Q: What does r2SCAN+U give for NiVF8 in P-1 (remark: the magnetic order is undecided)?
A: The highest magnetic moment on any atom is 1.70 μB, the saturation magnetic polarisation J_s is 0.08 T and the ferromagnetic stabilization energy relative to the lowest competing magnetic order is 0.0 meV per magnetic atom.

Q: What does r2SCAN+rVV10 give for barium iron silicide (BaFeSi) in P4/nmm (no spin)?
A: The cell volume per atom is 26.9 Å^3/atom.

Q: What does r2SCAN+rVV10 with independent particles and r2SCAN+rVV10's gap give for AgCoS2 in R-3m (gap: own, wavelength: 2000, thickness: 500)?
A: The high-frequency dielectric constant ε_∞ in the independent-particle approximation is 13.53.

Q: What does DFT-HSE06 give for Rb2MnGeCl6 in Fm-3m?
A: The total magnetic moment per atom is 0.00 Bohr magnetons per atom.

Q: What does DFT-r2SCAN give for Co6IrPd in P-6m2?
A: The cell volume per atom is 11.8 Å^3/atom.

Q: What does r2SCAN+rVV10 give for barium zirconium sulfide (Ba2ZrS6) in P4_2/nmc?
A: The total magnetic moment per atom is 0.00 Bohr magnetons per atom.

Q: What does DD-r2SCANH with spin-orbit coupling give for B3 magnesium selenide?
A: The calculated VBM–CBM gap is 4.51 eV.
In experiments on it, the band gap is 4.0 eV (zincblende).

Task: estimate the HSEsol result for Tl2GeTe3 in C2/m.
Answer: cell volume per atom 34.1 Å^3/atom

Q: What does DFT-r2SCAN give for sodium calcium copper fluoride (Na2CaCuF7) in Imma?
A: The E_form is -2.85 eV/atom.

Q: What does r2SCAN+rVV10 give for La3SbSe2 in I4/mmm?
A: The mass per unit volume is 6.34 g/cm^3, the formation energy with respect to competing phases is 25 meV/atom, the cohesive energy of the solid is 5.48 eV/atom and the electronic DOS g(E_F) is 0.47 per eV per atom.

Q: What does r2SCAN+rVV10 give for AuCl in Cmcm?
A: The mass per unit volume is 8.12 g/cm^3 and the cohesive energy of the solid is 2.82 eV/atom.
Measurements on AuCl (I41/amd) find a density of 7.8 g/cm³ (293 K, pycnometry) and a cohesive energy of 526 kJ/mol (heats of formation).

Q: What does DFT-r2SCAN give for intermetallic Pd2HgIn in P4/mmm?
A: The G is 25 GPa and the Young's modulus of elasticity is 71 GPa.

Task: estimate the DFT-HSE06 result for magnesium beryllium oxide (MgBe2O3) in Cc.
Answer: cell volume per atom 8.2 Å^3/atom

Task: estimate the DFT-PBE result for intermetallic Mg2Ta2Ru3Pt in Pn-3m.
Answer: E_form -0.45 eV/atom

Task: estimate the G0W0 with the Bethe-Salpeter equation (from r2SCAN) result for KAl(SO4)2 in P-3m1.
Answer: calculated E_g^opt (G0W0+BSE) 8.55 eV, lowest zero-momentum exciton energy E_X (G0W0/BSE) 8.58 eV and calculated exciton binding energy included in the optical gap 1.19 eV

Q: What does DFT-r2SCAN give for ZnWO3(TeO3) in P3?
A: The total magnetic moment per atom is 0.00 Bohr magnetons per atom.

Task: estimate the DFT-r2SCAN result for Li2(BF4)F in I4_1/amd.
Answer: E_form -3.15 eV/atom

Task: estimate the DFT-HSE06 result for rhombohedral lanthanum aluminum oxide.
Answer: calculated VBM–CBM gap 5.31 eV
Experimentally, it has a band gap of 5.6 eV (single crystal, optical measurement).

Q: What does DFT-r2SCAN give for rhodium boride (Rh7B2) in C2/m?
A: The total magnetic moment per atom is 0.35 Bohr magnetons per atom.

Q: What does DFT-HSE06 give for intermetallic RaCaSn in Pnma?
A: The calculated minimum direct band gap is 0.72 eV.

Task: estimate the DFT-r2SCAN result for europium osmium silicide (EuOs3Si3) in I4/mmm.
Answer: cell volume per atom 15.9 Å^3/atom

Task: estimate the DFT-r2SCAN result for Na4B2O5 in Cmcm.
Answer: mass per unit volume 2.42 g/cm^3 and cohesive energy of the solid 5.03 eV/atom

Q: What does DFT-PBEsol give for RbGeF3 in R3c?
A: The calculated VBM–CBM gap is 4.39 eV.

Task: estimate the DFT-r2SCAN result for intermetallic Ba2Pd in Pnma.
Answer: E_form -0.42 eV/atom